HSE06 gives the potassium lithium beryllium telluride KLiBeTe<sub>2</sub> (P3m1) a bulk modulus B<sub>0</sub> of 28 GPa.
optB88-vdW gives the Sr-Pd-Pt-Pb compound Sr<sub>2</sub>PdPtPb<sub>6</sub> (Amm2) (lattice fixed to that of Sr<sub>2</sub>PdPtSn<sub>6</sub>) an electronic density of states near the Fermi level (within about 0.2 eV) of 0.344 states/eV per atom.
PBEsol gives the titanium ruthenium zinc germanide TiRu<sub>4</sub>Zn<sub>2</sub>Ge (P4/mmm) an electrical resistivity at 300 K of 19.0 uOhm cm.
vdW-DF-cx predicts that α-titanium has an atomic volume of 16.9 Å³/atom. Measurements on it find a volume of 17.66 Å³/atom (diffraction).